When Fe13Si3 (space group Pm-3m, No. 221) is calculated with r²SCAN, the largest atomic moment is 2.85 μB, the magnetisation is 2.00 T, the size of the spin polarisation at Fermi level is 51 % and the lead of parallel spins over the best other order is 95 meV per magnetic atom.

When Sr2AuSb (space group Fm-3m) is calculated with r2SCANh, the net moment is 0.0 μB/atom.

When Mg2CdZn2S5 (0 0 1) (space group I-4m2, No. 119) is calculated with r²SCAN, the surface energy is 0.7 J/m2.

We ran r²SCAN on VRu2Be (space group Fm-3m, No. 225) and found that its volume is 12 Å³/atom.

When the (11-2) surface of Al2Sn2O7 (space group C2/c) is calculated with r²SCAN, the ionization energy is 7.3 eV.

We ran r²SCAN on Rb4AuO4 (0 0 1) (space group I4/m, No. 87) and found that its surface energy is 0.3 J/m2.

Experimentally, CuIn3Se5 (phase not stated) has a band gap of 1.21 eV (298 K). We ran HSE06 on CuIn3Se5 (space group Fdd2, No. 43) and found that its theoretical least direct gap is 0.96 eV and its theoretical band gap with spin-orbit coupling is 0.92 eV.

We ran r²SCAN on Ca5Au2 (space group C2/c) and found that its net moment is 0.0 μB/atom.

When Y4CuTe (space group Pnma) is calculated with r2SCAN+rVV10 (remark: the magnetic order is undecided), the net moment is 0.2 μB/atom.

Experiment gives Bi2Se3 (Pnma) a volume of 28.11 Å³/atom (diffraction). We ran HSE06+D3 on bismuth selenide (space group Pnma, No. 62) and found that its volume is 27 Å³/atom.

We ran r²SCAN on Sc2CH2 (space group P-3m1, No. 164) and found that its shear modulus is 92 GPa and its Young's modulus is 220 GPa.

We ran r2SCAN+rVV10 on Cu2MgSiSeS3 (space group Cm, No. 8) and found that its density is 3.84 g/cm³, its energy above competing phases is 20 meV/atom and its cohesive energy is 4.14 eV/atom.